compound  symmetry  case  method  remark  result  measured
W2MoO9  Cmmm  +2% biaxial strain in the (010) plane, other dimensions held  DFT-PBE  doubtful: the gap is so narrow that the bands may be inverted  mean electron mass 0.23 m_e  -
trigonal Al5InN6  P3m1, #156  pressurized to 20 GPa  DFT-PBEsol  -  change in volume -8.571 %  -
tetragonal AlInP2  P-4m2, #115  -  PBEsol+D3(BJ)  -  hole mass (harmonic mean over directions) 0.233 m_e  -
trigonal F5Li2OSb  P3_1, #144  -  mBJ  -  calculated band gap 4.60 eV  -
La2FeAlO6  P4/mmm  -  DFT-PBEsol  -  energy of formation -2.93 eV/atom  -
tetragonal Al2CoCu  P4/mmm, #123  -  DFT-PBE  -  density 5.860 g/cm³; mean distance to the nearest neighbour 2.505 Å; lattice constant a 2.893 Å; lattice constant c 5.974 Å; mean distance from the Cu site to its 8 nearest neighbours 2.592 Å  -
rhombohedral Nb2O6Pb  R3, #146  -  DFT-PBE  -  hole mass (harmonic mean over directions) 2.206 m_e  -
SrY2Ta2O9  I4/mmm  at 4 GPa  vdW-DF-cx  -  hole mass (harmonic mean over directions) 1.614 m_e  -
monoclinic Al2AsGaP2  Cm, #8  -  DFT-PBEsol  doubtful  mean electron mass 0.33 m_e  -
orthorhombic Al5Ti3  Pmmm, #47  +2% (010) biaxial strain  DFT-PBEsol  -  lattice constant a 3.960 Å; lattice constant b 3.938 Å; lattice constant c 8.216 Å; density 3.610 g/cm³; mean distance to the nearest neighbour 2.775 Å; shortest distance from Al to its first shell of neighbours 2.756 Å  -
TiNbAlC  P-6m2  -  optB88-vdW  -  volume 14.3 Å³/atom  -
orthorhombic Cu2MnSn  Cmcm, #63  -1.5% (100) biaxial strain  PET-OMat-S (machine-learned potential)  -  volume 14.8 Å³/atom  unstrained Cu2MnSn (Fm-3m): volume 14.72 Å³/atom (diffraction)
tetragonal Co2Fe2Pd  I4mm, #107  +0.75% (100) biaxial strain  PET-OMat-S (machine-learned potential)  -  energy relative to the unstrained cell 0.839 meV/atom; mean in-plane stress, positive in tension 1.482 GPa  -
PtCuAl2  P2/m  +3% biaxial strain in the (001) plane, other dimensions held  DFT-PBEsol  -  calculated band gap 0.00 eV  -
tetragonal Co6NbV  P4/mmm, #123  -  DFT (LDA)  -  volume 10.7 Å³/atom  -
orthorhombic tridymite (O2Si)  C222_1, #20  +4.5% axial strain along [010] at fixed cross-section  HSE06+D3(BJ)-ATM  -  calculated smallest direct gap 7.209 eV  unstrained O2Si (P42/mnm): optical gap 8.75 eV (single crystal, 290 K, optical absorption threshold)
cubic BaGeMg  F-43m, #216  -  GW (G0W0 from PBE)  -  calculated smallest direct gap 0.930 eV  -
rhombohedral I6MnO18Tl2  R-3, #148  -  PBE+U  -  energy of formation -0.98 eV/atom  -
orthorhombic Mo3Te8W  Imm2, #44  (010)-plane biaxial strain: +3%, cell clamped out of plane  rev-vdW-DF2  -  calculated band gap 0.53 eV  -
monoclinic Fe7Ni3Rh4  Pm, #6  -  RPBE  doubtful: it includes the strain energy of another functional's geometry  energy of formation 0.00 eV/atom  -
hexagonal O2Ti  P6_222, #180  -1% (10-10) biaxial strain  PET-OMat-S (machine-learned potential)  -  energy relative to the unstrained cell 1.149 meV/atom; mean in-plane stress, positive in tension -0.880 GPa  -
tetragonal ClNNi2  P-4m2, #115  -  DFT-PBEsol  -  energy of formation 0.04 eV/atom  -
TaNb3P4  C2  -1% uniaxial strain along [100]  DFT-PBEsol  -  lattice constant a 4.647 Å; lattice constant b 11.35 Å; lattice constant c 4.690 Å; density 7.836 g/cm³; mean distance to the nearest neighbour 2.506 Å; shortest distance from Ta to its first shell of neighbours 2.505 Å  -
monoclinic GaGeSb3SnTe8  Pm, #6  under uniaxial strain of -2.4% in the [010] direction  PBE+D3(BJ)  -  volume 28.7 Å³/atom  -
Hf5Zr5Pt6  Amm2  -  PET-MAD-S 1.6 (machine-learned potential)  -  energy of formation -0.90 eV/atom  -
monoclinic CuKO3V  C2/c, #15  -  PBE+U  -  largest spin moment on one atom 1.060 μB  -
rhombohedral C5NbTa2Ti2  R3m, #160  under uniaxial strain of -3% in the [0001] direction  MACE-MPA-0 (machine-learned potential)  -  volume 10.7 Å³/atom  -
tetragonal F2HfN2Zr  P-4m2, #115  -  rVV10  -  calculated band gap 3.32 eV  -
Sr2ZrSnS6  P-3m1  at 4.5 GPa  DFT-PBEsol  -  volume 21.8 Å³/atom  -
monoclinic CdClGaS2  P2/m, #10  -  DFT (LDA)  without LO-TO splitting  top optical phonon 382 cm-1  -
cubic AuCs  Pm-3m, #221  under uniaxial strain of -1.5% in the [111] direction  optB88-vdW  -  hole mass (harmonic mean over directions) 0.163 m_e; energy relative to the unstrained cell 0.938 meV/atom; uniaxial stress, positive in tension -0.528 GPa  -
Co3S4  Fd-3m  -  DFT-PBEsol  -  density of states within about 0.4 eV of the Fermi level 0.625 states/eV per atom  -